{"formula": "IrGdSi3", "sg": "I4mm, No. 107", "xc": "PBEsol", "magnetic moment [μ_B/atom]": 1.38}
{"formula": "Zn3Cu2MgO6", "sg": "R3, No. 146", "xc": "SevenNet-l3i5 (machine-learned potential)", "volume per atom [Å³ per atom]": 12.2}
{"formula": "Au4Hf3", "sg": "R-3, No. 148", "xc": "r2SCAN", "heat of formation [eV per atom]": -0.49}
{"formula": "Pt3SeS5", "case": "2D sheet, +0.75% biaxial strain in its plane", "xc": "RPBE", "remark": "doubtful", "electron affinity χ [eV]": 4.32}
{"formula": "hexagonal rhenium diboride", "sg": "P63/mmc, No. 194", "case": "+2% uniaxial strain along [1-100]", "xc": "PBEsol", "volume per atom [Å³ per atom]": 9.2, "observed": "unstrained ReB2 (P63/mmc): volume = 9.08 Å³/atom (diffraction)"}
{"formula": "HgZn3S3Se", "sg": "P3m1", "xc": "PBE", "heat of formation [eV per atom]": -0.58}
{"formula": "Li3NaH8N4", "sg": "C2, No. 5", "case": "at 1.5 GPa", "xc": "r2SCAN", "volume per atom [Å³ per atom]": 8.3}
{"formula": "GeSiO4", "sg": "C2221, No. 20", "case": "+2% uniaxial strain along [001], other dimensions held", "xc": "HSE06@PBE", "calculated smallest valence-to-conduction band gap at the same k-point [eV]": 6.321}
{"formula": "ScGa5N6", "sg": "P3m1, No. 156", "case": "on the lattice of Ga5AlN6", "xc": "r²SCAN0", "calculated bandgap energy [eV]": 4.44}
{"formula": "Al2CuTa", "sg": "I4/mmm, No. 139", "xc": "PBE", "remark": "without LO-TO splitting", "top zone-centre optical mode [cm-1]": 334}
{"formula": "GaAlAs2", "sg": "P3m1", "case": "on the lattice of GaAlP2", "xc": "PBE", "hole eff. mass (directional harmonic avg.) [m_e]": 0.228}
{"formula": "HScO2", "sg": "Pa-3, No. 205", "xc": "PBEsol", "G_Hill [GPa]": 90.46, "Hill-averaged Young's modulus [GPa]": 232.6, "elastic constant C11 [GPa]": 320.4, "elastic constant C12 [GPa]": 110.9, "elastic constant C44 [GPa]": 82.02}
{"formula": "ZnCdMg2O4", "sg": "Imm2, No. 44", "xc": "PBE", "heat of formation [eV per atom]": -1.86}
{"formula": "NiCoSi2", "sg": "Pmn21, No. 31", "case": "-1.5% biaxial strain in the (100) plane", "xc": "SevenNet-l3i5 (machine-learned potential)", "remark": "doubtful: it relaxed to a cell whose proportions differ from the given one's by over 8%", "E_strain [meV/atom]": 1.160, "average in-plane stress (tensile positive) [GPa]": -0.974}
{"formula": "InB7N8", "sg": "Amm2, No. 38", "case": "at 4 GPa", "xc": "GFN1-xTB (tight binding)", "volume per atom [Å³ per atom]": 9.3}
{"formula": "Ni2PdCo", "sg": "Pmm2, No. 25", "case": "+2.4% biaxial strain in the (010) plane, other dimensions held", "xc": "PBEsol", "remark": "doubtful", "E_strain [meV/atom]": 18.68}
{"formula": "TiZrSrBaO6", "sg": "F-43m, No. 216", "case": "+2% biaxial strain in the (001) plane", "xc": "PBE", "E_strain [meV/atom]": 10.64, "average in-plane stress (tensile positive) [GPa]": 5.995}
{"formula": "NbMoS3Se", "sg": "P3m1", "case": "-0.5% uniaxial strain along [1-100]", "xc": "GFN1-xTB (tight binding)", "volume per atom [Å³ per atom]": 17.2}
{"formula": "Ga2InAlSb4", "sg": "P-4m2, No. 115", "case": "-1.5% biaxial strain in the (100) plane", "xc": "RPBE", "calculated bandgap energy [eV]": 0.00}
{"formula": "FeRuBi2O6", "sg": "R3, No. 146", "case": "-2% biaxial strain in the (0001) plane", "xc": "r2SCAN", "spin polarization around the Fermi energy [%]": 12.27, "largest on-site spin moment [μ_B]": 3.915}
{"formula": "Mg6Sb3As", "sg": "R-3m, No. 166", "case": "at 1 GPa", "xc": "HSE06@PBE", "calculated bandgap energy [eV]": 0.73}
{"formula": "InGaN2", "sg": "R-3m", "case": "at 16 GPa", "xc": "PBEsol", "remark": "without LO-TO splitting", "top zone-centre optical mode [cm-1]": 625}
{"formula": "AlGa2SbAs2", "sg": "Cm, No. 8", "case": "+1% biaxial strain in the (001) plane", "xc": "r2SCAN", "hole eff. mass (directional harmonic avg.) [m_e]": 0.145, "E_strain [meV/atom]": 1.852, "average in-plane stress (tensile positive) [GPa]": 1.237}
{"formula": "Li2NbBiO6", "sg": "R3", "case": "+3% biaxial strain in the (0001) plane", "xc": "PBEsol", "length of lattice vector a [Å]": 5.506, "c-axis lattice parameter [Å]": 14.16, "mass per unit volume [g/cc]": 5.518, "avg. NN distance rNN [Å]": 2.042, "shortest Nb–X distance (X in the first shell) [Å]": 1.915, "longest Nb–neighbour distance in the first coordination sphere [Å]": 2.128}